First-principles data

Sn2SSeTe2 (Pm, No. 6); r2SCAN+D3(BJ); wavenumber of the lowest-lying optical phonon at the Brillouin zone centre (negative if imaginary) 51.98 cm⁻¹
Fr3CsBr4Cl4 (Amm2, No. 38); GGA-PBEsol; bulk modulus K 9 GPa
MgCd3B8 (P6/mmm, No. 191); BEEF-vdW; electronic density of states near the Fermi level (within about 0.4 eV) 0.231 states/eV per atom; GH 64.01 GPa; VRH Young's modulus 167.1 GPa; stiffness matrix element C11 346.7 GPa; stiffness matrix element C12 95.84 GPa; stiffness matrix element C13 58.37 GPa
BaSrCaAs2 (Cmc2_1, No. 36); optB88-vdW; hole conductivity effective mass (directional harmonic mean) 0.552 m₀
Pt3Ag (I4/mmm); WC; electronic density of states near the Fermi level (within about 0.2 eV) 1.313 states/eV per atom; mean Fermi velocity ⟨vF⟩ 2.771 10⁵ m/s
CsMgH2F (P4/mmm, No. 123); DFT-LDA; average high-frequency dielectric constant 3.586; orientationally averaged refractive index in the long-wavelength limit 1.894; optical birefringence (extraordinary minus ordinary) -0.099
W3MoS4O4 (Pm, No. 6); HSE06+D3(BJ); formation enthalpy -1.37 eV/atom
BaGaInS4 (P4/nbm, No. 125); GGA-PBEsol; wavenumber of the lowest-lying optical phonon at the Brillouin zone centre (negative if imaginary) 41.26 cm⁻¹; average high-frequency dielectric constant 5.552; orientationally averaged refractive index in the long-wavelength limit 2.356; optical birefringence (extraordinary minus ordinary) 0.273
MgZn4S3Te2 (Imm2), +2% uniaxial strain along [100], other dimensions held; RS-DDH; theoretical lowest direct band-gap energy E_dir 2.256 eV
CaAu2GaAl (I-4m2); r2SCAN+SOC; formation enthalpy -0.66 eV/atom
TaNb3C4 (Pm-3m, No. 221); GGA-PBEsol (remark: without LO-TO splitting); highest Γ-point phonon frequency 602 cm⁻¹
Ba2IrCu (R3m, No. 160), at 2 GPa; SOGGA11; electronic density of states near the Fermi level (within about 0.2 eV) 0.528 states/eV per atom
Sc4Zn3Mg (R-3m, No. 166); r²SCAN; ρab (phonon-limited, 300 K) 34.41 μΩ·cm; ρc (phonon-limited, 300 K) 32.45 μΩ·cm; electron-phonon coupling constant λ 0.290; electron mean free path at room temperature 5.137 nm
Ga2Al2P3As (P3m1, No. 156); r²SCAN (remark: without LO-TO splitting); highest Γ-point phonon frequency 451 cm⁻¹
strontium disilicide (R-3m, No. 166); r²SCAN; ρ(300 K) 32.4 μΩ·cm
tantalum hemicarbide (R-3m, No. 166); HSE; electronic density of states near the Fermi level (within about 0.2 eV) 0.437 states/eV per atom; mean Fermi velocity ⟨vF⟩ 4.536 10⁵ m/s
Sc3ZrSb2 (P-4m2, No. 115); GGA-PBEsol; ρ(300 K) 45.5 μΩ·cm
Cs3K2AuSb2 (R-3m, No. 166); HSE; theoretical lowest direct band-gap energy E_dir 2.011 eV
zirconium germanate (Cmmm, No. 65), +3% biaxial strain in the (001) plane, other dimensions held; WC; elastic strain energy 26.15 meV atom⁻¹; mean biaxial stress (tension positive) 11.84 GPa
dicalcium silicate (P2_1/m, No. 11); r²SCAN; volume 13.1 Å3/atom [observed: Ca2SiO4 (P21/c): volume = 12.37 Å³/atom (diffraction)]
HfSiO4 (I41/amd), +2% biaxial strain in the (100) plane; DFT-LDA; elastic strain energy 14.37 meV atom⁻¹; mean biaxial stress (tension positive) 10.73 GPa
ScTiP2 (R-3m, No. 166), at 20 GPa; DFT-LDA; electronic density of states near the Fermi level (within about 0.2 eV) 0.451 states/eV per atom; mean Fermi velocity ⟨vF⟩ 4.813 10⁵ m/s
CaRuPb2O6 (R-3, No. 148); SevenNet-l3i5 (machine-learned potential); volume 14.5 Å3/atom
MgHg2Cl6 (C2/m, No. 12); DFT-LDA; formation enthalpy -1.19 eV/atom